PET-MAD-S 1.6 (machine-learned potential) gives TiZrGeSi3 (space group C2) a compression modulus of 116 GPa.

PET-OMat-S (machine-learned potential) gives TiHfLi2K2N4 (space group I-42m) a compression modulus of 61 GPa.

MACE-MPA-0 (machine-learned potential) predicts that Al2InP2As (space group P3m1) has a compression modulus of 78 GPa.

DFT-LDA predicts that BiSbSe2Te (space group P2/m) has a compression modulus of 45 GPa. When BiSbSe2Te (alloy, R-3m) is measured, the bulk modulus is 46.5 GPa (high-pressure X-ray diffraction).

DFT (PBEsol) predicts that LiNa3H4 (space group Pm-3m) has a compression modulus of 27 GPa.

PET-OMAD-S (machine-learned potential) gives Si4Ge3C (space group P-43m) a compression modulus of 99 GPa.

MACE-MPA-0+D3(BJ) (machine-learned potential) predicts that AlGaYN3 (space group P21) has a compression modulus of 163 GPa.

PET-MAD-S 1.6 (machine-learned potential) gives NbWTi2O8 (space group Cm) a compression modulus of 160 GPa.

PET-OMAD-S+D3(BJ) (machine-learned potential) predicts that Cd5Se4Te (space group I-4m2) has a compression modulus of 53 GPa.

DFT (PBEsol) predicts that BaTeS2 (space group P-421m) has a compression modulus of 41 GPa.

MACE-MPA-0 (machine-learned potential) gives ZrHfSiGeO8 (space group I-4m2) a compression modulus of 201 GPa.

PET-OMAD-S (machine-learned potential) gives AlCuTi (space group P3m1) a compression modulus of 111 GPa.